First-principles data

Calculations on MgUB2O7 (Pbcm) with r2SCAN yield a highest phonon frequency of 1518 cm-1, a mean phonon frequency of 514 cm-1, a Debye temperature of the mean phonon frequency of 986 K, a widest phonon gap of 156 cm-1, a zero point energy of 95.6 meV/atom and an isochoric specific heat at 298 K of 0.446 J/(g K).
Calculations on D019 Fe3Sn with r2SCAN yield a highest phonon frequency of 269 cm-1, a mean phonon frequency of 169 cm-1, a Debye temperature of the mean phonon frequency of 323 K, a widest phonon gap of 0 cm-1, a zero point energy of 31.3 meV/atom and an isochoric specific heat at 298 K of 0.328 J/(g K).
Calculations on Ba2PtH6 (Cmce) with r2SCAN yield a highest phonon frequency of 2041 cm-1, a mean phonon frequency of 677 cm-1, a Debye temperature of the mean phonon frequency of 1299 K, a widest phonon gap of 523 cm-1, a zero point energy of 125.9 meV/atom and an isochoric specific heat at 298 K of 0.252 J/(g K).
Calculations on CaGe(PO4)2 (C2/c) with r2SCAN yield a highest phonon frequency of 1237 cm-1, a highest longitudinal phonon frequency at gamma of 1237 cm-1, a mean phonon frequency of 506 cm-1, a Debye temperature of the mean phonon frequency of 971 K, a widest phonon gap of 208 cm-1 and a zero point energy of 94.2 meV/atom.
Calculations on Cu3SbF12 (Im-3m) with r2SCAN (remark: has imaginary modes; may be too low, without LO-TO splitting) yield a highest phonon frequency of 698 cm-1.
With r²SCAN+U, we obtain for trivanadium pentoxide (P-1) a highest phonon frequency of 750 cm-1, a highest longitudinal phonon frequency at gamma of 737 cm-1, a mean phonon frequency of 389 cm-1, a Debye temperature of the mean phonon frequency of 747 K, a widest phonon gap of 17 cm-1 and a zero point energy of 72.4 meV/atom.
Calculations on Gd6MoO12 (R-3) with r2SCAN yield a highest phonon frequency of 749 cm-1, a mean phonon frequency of 309 cm-1, a Debye temperature of the mean phonon frequency of 592 K, a widest phonon gap of 75 cm-1, a zero point energy of 57.4 meV/atom and an isochoric specific heat at 298 K of 0.312 J/(g K).
With r²SCAN+U, we obtain for 4H-BaMnO3 (P63/mmc) a highest phonon frequency of 718 cm-1, a mean phonon frequency of 335 cm-1, a Debye temperature of the mean phonon frequency of 643 K, a widest phonon gap of 45 cm-1, a zero point energy of 62.4 meV/atom and an isochoric specific heat at 298 K of 0.408 J/(g K). Experimentally, BaMnO3 (15R hexagonal perovskite, R-3m) has a Debye temperature of 358 K (ceramic, calorimetric, relaxation calorimetry).
With r²SCAN+rVV10, we obtain for Cs2Se3 (Cmc21) a highest phonon frequency of 253 cm-1, a highest longitudinal phonon frequency at gamma of 253 cm-1, a mean phonon frequency of 93 cm-1, a Debye temperature of the mean phonon frequency of 179 K, a widest phonon gap of 108 cm-1 and a zero point energy of 17.3 meV/atom.
Calculations on Sc6NbO12 (R-3) with r2SCAN (remark: may be too low, without LO-TO splitting) yield a highest phonon frequency of 757 cm-1.
Calculations on ZnInAlTeSe3 (P1) with r²SCAN+rVV10 yield a highest phonon frequency of 373 cm-1, a highest longitudinal phonon frequency at gamma of 373 cm-1, a mean phonon frequency of 159 cm-1, a Debye temperature of the mean phonon frequency of 306 K, a widest phonon gap of 99 cm-1 and a zero point energy of 29.7 meV/atom.
Calculations on Mg2HfO4 (Fd-3m) with r2SCAN yield a highest phonon frequency of 785 cm-1, a mean phonon frequency of 378 cm-1, a Debye temperature of the mean phonon frequency of 725 K, a widest phonon gap of 55 cm-1, a zero point energy of 70.2 meV/atom and an isochoric specific heat at 298 K of 0.449 J/(g K).
Calculations on BaNi2(AsO4)2 (R-3) with r²SCAN+U yield a highest phonon frequency of 906 cm-1, a mean phonon frequency of 376 cm-1, a Debye temperature of the mean phonon frequency of 722 K, a widest phonon gap of 248 cm-1, a zero point energy of 70.0 meV/atom and an isochoric specific heat at 298 K of 0.454 J/(g K).
With r²SCAN+rVV10, we obtain for K2SiS3 (C2/m) a highest phonon frequency of 631 cm-1, a highest longitudinal phonon frequency at gamma of 631 cm-1, a mean phonon frequency of 213 cm-1, a Debye temperature of the mean phonon frequency of 408 K, a widest phonon gap of 86 cm-1 and a zero point energy of 39.6 meV/atom.
Calculations on vacancy-ordered double perovskite caesium hexachloroplatinate with r²SCAN+rVV10 yield a highest phonon frequency of 333 cm-1, a mean phonon frequency of 156 cm-1, a Debye temperature of the mean phonon frequency of 300 K, a widest phonon gap of 117 cm-1, a zero point energy of 29.0 meV/atom and an isochoric specific heat at 298 K of 0.313 J/(g K).
With r2SCAN, we obtain for CoRu (Pmma) a highest phonon frequency of 277 cm-1, a mean phonon frequency of 195 cm-1, a Debye temperature of the mean phonon frequency of 374 K, a widest phonon gap of 0 cm-1, a zero point energy of 36.2 meV/atom and an isochoric specific heat at 298 K of 0.289 J/(g K).